DFT results

Task: estimate the DFT (r2SCAN) result for 4BS (Pb5SO8) (-2% (001) biaxial strain).
Answer: energy relative to the unstrained structure 2.651 meV atom⁻¹ and average in-plane stress (σxx + σyy)/2 (tensile > 0) -1.327 GPa

Task: estimate the BEEF-vdW result for cubic V4Co3MgO12 in Im-3, #204 (remark: doubtful: it includes the strain energy of another functional's geometry).
Answer: formation energy from the elements -1.85 eV/atom

Q: What does DFT (PBEsol) give for tetragonal CuNiCo2 in P4mm, #99?
A: The elastic constant C33 is 277.6 GPa, the elastic constant C44 is 143.0 GPa, the νH is 0.309, the longitudinal acoustic velocity (polycrystalline average) is 6.025 km/s, the shear sound speed (polycrystalline) is 3.164 km/s and the θD from the mean sound velocity is 479.4 K.

Task: estimate the PET-OMat-S (machine-learned potential) result for monoclinic GaCoMn4 in C2/m, #12.
Answer: arithmetic mean of the Voigt and Reuss shear moduli 61.53 GPa, isotropic Young's modulus in the Voigt–Reuss–Hill (VRH) scheme 141.6 GPa, νH 0.151, longitudinal acoustic velocity (polycrystalline average) 4.284 km/s, shear sound speed (polycrystalline) 2.747 km/s and θD from the mean sound velocity 394.3 K

Q: What does EV93 give for tetragonal ordered MgSn0.5Si0.5N2 in I-42m, #121 (pressurized to 3 GPa)?
A: The orientationally averaged effective hole mass (harmonic average) is 1.449 m₀.

Task: estimate the DFT (PBEsol) result for Ba2BiTaO6 in R-3 (+3.6% shear strain between [1-100] and [0001]) (remark: doubtful).
Answer: orientationally averaged effective hole mass (harmonic average) 0.416 m₀

Task: estimate the DFT (r2SCAN) result for orthorhombic RhV in Cmmm, #65 (-2.25% axial strain in the [010] direction).
Answer: first-shell V bond distance (max.) 2.806 Å and average transverse strain 0.776 %

Task: estimate the DD-r2SCANH result for monoclinic ScOBr in C2/m, #12.
Answer: computed smallest valence-to-conduction band gap at the same k-point 6.081 eV

Task: estimate the DFT (PBEsol) result for Hf2CSe MAX phase (+0.8% (0001) biaxial strain).
Answer: average volume per atom 15.7 A^3/atom

Task: estimate the DFT (r2SCAN) result for orthorhombic NiLaMg2 in Cmcm, #63.
Answer: average volume per atom 22.2 A^3/atom
In the lab, it shows a volume of 22.75 Å³/atom (diffraction).

Task: estimate the DFT (r2SCAN) result for InGaMgO4 in R3m (-0.8% biaxial strain in the (0001) plane).
Answer: energy relative to the unstrained structure 1.362 meV atom⁻¹ and average in-plane stress (σxx + σyy)/2 (tensile > 0) -2.475 GPa

Q: What does DFT (r2SCAN) give for orthorhombic ordered In0.75Al0.125Ga0.125As in Amm2, #38?
A: The ρ is 5.337 g/cm3, the average nearest-neighbour interatomic distance is 2.533 Å, the unit-cell parameter a is 8.488 Å, the b lattice parameter is 8.484 Å, the c-axis lattice parameter is 11.97 Å and the average nearest-neighbor distance at the 4-coordinate As site is 2.598 Å.

Task: estimate the DFT (PBEsol) result for monoclinic Au2GeSe3 in Cm, #8.
Answer: wavenumber of the lowest-lying optical phonon at the Brillouin zone centre (negative if imaginary) -79.23 cm⁻¹

Task: estimate the SevenNet-l3i5 (machine-learned potential) result for tetragonal AgCo4Ti5 in P4/mmm, #123 (remark: without LO-TO splitting).
Answer: highest Γ-point phonon frequency 216 cm⁻¹

Task: estimate the hybrid DFT (HSE06) result for monoclinic UCa2As2O10 in C2/m, #12.
Answer: computed smallest valence-to-conduction band gap at the same k-point 4.117 eV

Task: estimate the DFT (r2SCAN) result for monoclinic Ga2Ru8TaZr5 in P2/m, #10 (+1.6% (100) biaxial strain).
Answer: first-shell Ta bond distance (max.) 2.760 Å and (100) out-of-plane strain -1.425 %

Q: What does DFT (PBEsol) give for AgInSn in P4mm (at 4 GPa)?
A: The density of states N(E) averaged over approximately EF ± 0.2 eV is 0.423 states/eV per atom.

Q: What does DFT (PBEsol) give for HfNbCS in P63mc?
A: The average volume per atom is 13.9 A^3/atom.

Q: What does HSE06@PBE give for cubic PbCsCl3 in Pm-3m, #221 (with the lattice vectors of CsPbBr3)?
A: The computed VBM–CBM gap is 3.22 eV.

Task: estimate the DFT (r2SCAN) result for trigonal Ni2LaMgP2 in P-3m1, #164.
Answer: density of states N(E) averaged over approximately EF ± 0.2 eV 0.473 states/eV per atom, arithmetic mean of the Voigt and Reuss shear moduli 56.33 GPa, isotropic Young's modulus in the Voigt–Reuss–Hill (VRH) scheme 145.1 GPa, elastic constant C11 238.0 GPa, elastic constant C12 75.73 GPa and elastic constant C13 90.41 GPa

Q: What does DFT (LDA) give for Heusler Co2MnGe (-3% (001) biaxial strain)?
A: The density of states N(E) averaged over approximately EF ± 0.2 eV is 0.603 states/eV per atom, the ⟨vF⟩ is 3.153 10⁵ m/s, the spin polarisation in the vicinity of the Fermi level is 8.17 %, the largest local magnetic moment (spin contribution) is 2.848 μB, the magnetocrystalline anisotropy energy (positive for an easy axis) is 0.074 meV atom⁻¹ and the magnetocrystalline anisotropy constant K (K > 0 for an easy axis) is 1.106 MJ/m³.
Experiment gives unstrained Co2MnGe (Fm-3m) an ordered moment of 3.25 μB (for Mn, XMCD).

Task: estimate the DFT (LDA) result for BaSbO3 in C2/m (remark: doubtful: it includes the strain energy of another functional's geometry).
Answer: formation energy from the elements -2.36 eV/atom

Task: estimate the TM result for trigonal IrLiS2 in P-3m1, #164.
Answer: CBM effective mass 0.56 m₀

Task: estimate the BEEF-vdW result for orthorhombic ordered Sr1.5Ca1.5Zn in Pmmm, #47 (remark: doubtful: it includes the strain energy of another functional's geometry).
Answer: formation energy from the elements -0.11 eV/atom

Task: estimate the DFT (r2SCAN) result for Pd3InSn2 in P6/mmm (P6/mmm order with 30% unlike pairs).
Answer: ρ 9.159 g/cm3, average nearest-neighbour interatomic distance 2.761 Å, unit-cell parameter a 5.646 Å and c-axis lattice parameter 8.821 Å

Q: What does DFT (r2SCAN) give for trigonal GaScHf6N in P3m1, #156?
A: The density of states N(E) averaged over approximately EF ± 0.2 eV is 0.827 states/eV per atom, the arithmetic mean of the Voigt and Reuss shear moduli is 58.14 GPa, the isotropic Young's modulus in the Voigt–Reuss–Hill (VRH) scheme is 149.5 GPa, the elastic constant C11 is 188.5 GPa, the elastic constant C12 is 89.24 GPa and the elastic constant C13 is 70.05 GPa.

Q: What does DFT (r2SCAN) give for tetragonal SnLi10P2S12 in P42mc, #105?
A: The computed VBM–CBM gap is 2.38 eV.

Q: What does DFT (PBEsol) give for rhombohedral Sn2Si7C in R3m, #160?
A: The average volume per atom is 20.4 A^3/atom.

Task: estimate the SOGGA result for trigonal In2Ti6N in P-3m1, #164.
Answer: average volume per atom 15.7 A^3/atom

Task: estimate the DFT (PBEsol) result for rhombohedral Hf2ZrSiC4 in R3m, #160 (with the lattice vectors of ZrNb2SiC4).
Answer: computed VBM–CBM gap 0.00 eV

Q: What does rMGGAC give for 2H-NbS2 in P63/mmc (-2% uniaxial strain along [11-20])?
A: The density of states N(E) averaged over approximately EF ± 0.2 eV is 0.861 states/eV per atom.

Task: estimate the MS1 result for hexagonal LaSF in P63/mmc, #194.
Answer: average volume per atom 19.7 A^3/atom
Experimentally, LaSF (P4/nmm) has a volume of 19.09 Å³/atom (diffraction).